DFT-PBEsol predicts that Fe3Ge in Pm-3m (-1.6% biaxial strain in the (001) plane) (remark: without LO-TO splitting) has a highest zone-center phonon of 295 cm-1.
DFT-r2SCAN predicts that LaThN2I in P21/m (at 3 GPa) (remark: without LO-TO splitting) has a highest zone-center phonon of 612 cm-1.
DFT-r2SCAN predicts that ScRhNiIn in F-43m (remark: without LO-TO splitting) has a highest zone-center phonon of 237 cm-1.
r²SCAN+D3(BJ)-ATM predicts that SrCaTi2N4 in P4mm (remark: without LO-TO splitting) has a highest zone-center phonon of 843 cm-1.
HISS+SOC predicts that Ti2Te in P63/mmc (remark: without LO-TO splitting) has a highest zone-center phonon of 347 cm-1.
DFT-HSE06 predicts that Ga2AlB3N2P4 in Cm (under biaxial strain of +0.75% in the (001) plane) (remark: without LO-TO splitting) has a highest zone-center phonon of 934 cm-1.
DFT-PBEsol gives ordered Ba0.5Ca0.5Se in P63/mmc (remark: without LO-TO splitting) a highest zone-center phonon of 241 cm-1.
DFT-PBEsol predicts that Zn5NiO6 in C2/m ([100], [010] shear strain component = +3%) (remark: without LO-TO splitting) has a highest zone-center phonon of 500 cm-1.
DFT-r2SCAN gives wolframite-type GaTaO4 (ε = +1% along [100], all other strain components zero) (remark: without LO-TO splitting) a highest zone-center phonon of 830 cm-1.
DFT-HSE06 gives TaRh7 in Fm-3m (remark: without LO-TO splitting) a highest zone-center phonon of 261 cm-1.
Measurements on InN (F-43m) find a highest zone-centre phonon of 457 cm⁻¹ (film, Raman scattering). optB88-vdW gives rock-salt InN in Fm-3m (+1.5% [110] uniaxial strain) (remark: without LO-TO splitting) a highest zone-center phonon of 278 cm-1.
DFT-r2SCAN gives ordered Rb0.5Li0.5Br in Immm (remark: without LO-TO splitting) a highest zone-center phonon of 371 cm-1.
DFT-HSE06 predicts that CaNiSi2 in R-3m (remark: without LO-TO splitting) has a highest zone-center phonon of 341 cm-1.
DFT-PBEsol gives SrCu in R-3m (-2% [0001] uniaxial strain) (remark: without LO-TO splitting) a highest zone-center phonon of 185 cm-1.
DFT-PBEsol predicts that Cu2CdPbS2Se2 in C2 ([010], [100] shear strain component = +1.2%) (remark: without LO-TO splitting) has a highest zone-center phonon of 287 cm-1.
PET-OMat-S (machine-learned potential) predicts that In2Al2As3Sb in R3m (remark: without LO-TO splitting) has a highest zone-center phonon of 342 cm-1.
PET-OMat-S (machine-learned potential) predicts that Cd3Mg2SeTe4 in R3m (remark: without LO-TO splitting) has a highest zone-center phonon of 267 cm-1.
DFT-PBEsol predicts that ordered NbAs0.25P0.75 in Pmm2 (under biaxial strain of -1.5% in the (001) plane) (remark: without LO-TO splitting) has a highest zone-center phonon of 392 cm-1.
SevenNet-0 (machine-learned potential) predicts that CaTi2Ir3 in P4/mmm (remark: without LO-TO splitting) has a highest zone-center phonon of 239 cm-1.
DFT-HSE06 predicts that V4Cr in R-3m (at 12 GPa) (remark: without LO-TO splitting) has a highest zone-center phonon of 318 cm-1.
PET-OMAD-S (machine-learned potential) gives ordered GaP0.6Sb0.4 in I-4m2 (remark: without LO-TO splitting) a highest zone-center phonon of 339 cm-1.
DFT-r2SCAN gives C3Ge2Si in Imm2 (remark: without LO-TO splitting) a highest zone-center phonon of 888 cm-1.
PET-OMAD-S (machine-learned potential) predicts that TiHfAu in P-3m1 (remark: without LO-TO splitting) has a highest zone-center phonon of 247 cm-1.
DFT-HSE06 gives MgYZn2Hg in I-4m2 (remark: without LO-TO splitting) a highest zone-center phonon of 241 cm-1.